Computed values

compound  space group  case  functional  result  measured
B3 N2 P1  I$\bar{4}$m2  -  HSE06@PBE  calculated minimum vertical band gap 2.506 eV  -
C1 N2 Nb2 Ti1  I4/mmm  -  PET-MAD-S 1.6 (machine-learned potential)  compression modulus 245 GPa  -
rocksalt tantalum carbide  -  -  LDA  DOS within ~0.2 eV of E$_F$ 0.306 states/eV per atom; mean Fermi speed 9.785 10⁵ m/s  -
pyrite-type rhodium diselenide  -  -  GGA-PBEsol  atomic volume 17.9 Å³/atom  volume = 17.84 Å³/atom (diffraction)
Be1 S2 Zn1  R3m  uniaxial [0001] strain of +1%  GGA-PBEsol  atomic volume 16.8 Å³/atom  -
antifluorite lithium oxide  -  (001) biaxial strain, ε = -1%  GGA-PBEsol  calculated bandgap 4.90 eV  unstrained Li2O (Fm-3m): band gap = 8.0 eV
Al1 B1 P1 Sb1  P3m1  under 3 GPa pressure  r²SCAN  directional harmonic mean hole mass ⟨1/m$_h$*⟩⁻¹ 0.280 m0  -
indium  R$\bar{3}$m  -  GGA-PBEsol  DOS within ~0.4 eV of E$_F$ 0.428 states/eV per atom  -
2H-silver cobalt oxide  P6$_3$/mmc  -  GGA-PBE  atomic volume 11.3 Å³/atom  -
Al2 Ir1 Rh1  P4/mmm  -  MACE-MPA-0 (machine-learned potential)  compression modulus 230 GPa  -
rutile ZnF2  P42/mnm  at 12 GPa  MS2  calculated bandgap 3.69 eV  ZnF2 (P42/mnm) at ambient pressure: band gap = 7.0 eV
hexagonal lithium peroxide  -  -  GGA-PBEsol  second-order elastic constant C$_{33}$ 181.3 GPa; second-order elastic constant C$_{44}$ 39.02 GPa; Poisson's ratio (Voigt–Reuss–Hill average) 0.222; polycrystalline longitudinal sound velocity 7.941 km s⁻¹; polycrystalline shear wave velocity 4.750 km s⁻¹; θ$_D$ from elastic constants 782.7 K  -
gold  -  under 3 GPa pressure  vdW-DF-cx  atomic volume 17.2 Å³/atom  Au (Fm-3m) at ambient pressure: volume = 16.96 Å³/atom (diffraction)
indium nitride  -  (0001) biaxial strain, ε = -1.5%  GGA-PBE  atomic volume 15.7 Å³/atom  unstrained InN (P63mc): volume = 15.39 Å³/atom (diffraction)
Ba1 Mg2 P2  P$\bar{3}$m1  -  PET-OMat-S+D3(BJ) (machine-learned potential)  atomic volume 24.5 Å³/atom  -
antifluorite sodium telluride  -  -  PBE0@PBE  calculated minimum vertical band gap 3.494 eV  -